First-principles data

compound, space group, system, experiment, theory, result
triclinic AlFe3Ca3NaSi8O24, "P1, no. 1", -, -, r2SCAN+U, ΔE_f -2.97 eV/atom
RbGe3As3, Pnma, -, -, r2SCAN+rVV10, D_calc 4.80 g/cm^3; energy above the convex hull of competing phases -10 meV/atom; cohesive energy 3.43 eV/atom
Mn5Si3-type Zr5Si3, "P6_3/mcm, no. 193", -, volume = 18.71 Å³/atom (diffraction), r2SCAN, atomic volume 19.3 Å³/atom
double perovskite WFeCa2O6, -, -, -, r2SCAN+U, total magnetic moment per atom 0.00 μ_B/atom
orthorhombic zinc tin nitride, "Pna2_1, no. 33", -, -, r2SCAN+rVV10, compression modulus 155 GPa
Zr3N4, Pnma, -, -, HSE06, ΔE_f -1.69 eV/atom
rhombohedral H3OI, "R3m, no. 160", (11-23) surface plane, -, r2SCAN+rVV10, specific surface energy 0.22 J/m2
vivianite (Fe3(PO4)2·8H2O), -, -, -, r2SCAN+U+rVV10, compression modulus 50 GPa
tetragonal Sc2Na2Sb2O, "I4/mmm, no. 139", -, -, r2SCAN, compression modulus 49 GPa
monoclinic vanadium sesquioxide, "C2/c, no. 15", -, -, DFT (HSE06), E_g (HSE06 starting point for G₀W₀) 2.15 eV
monoclinic AlKRb2O3, "C2/m, no. 12", -, -, r2SCAN+rVV10, ΔE_f -2.19 eV/atom
cubic TiSb12O20, "I23, no. 197", -, -, HSE06, calculated bandgap energy 3.41 eV
rhombohedral cesium hexafluorobromate, "R-3, no. 148", -, -, the RPA on formation and cohesion (on r2SCAN's orbitals), RPA energy of formation ΔE_f -1.40 eV/atom
orthorhombic In9Cu4Nd11, "Cmmm, no. 65", (010) surface plane, -, r2SCAN, specific surface energy 1.16 J/m2
hexagonal molybdenum phosphide, "P-6m2, no. 187", (11-22) surface plane, -, r2SCAN, specific surface energy 2.23 J/m2
orthorhombic Ga6V2Hf3, "Pmmn, no. 59", (011) surface plane, -, r2SCAN, work function 4.29 eV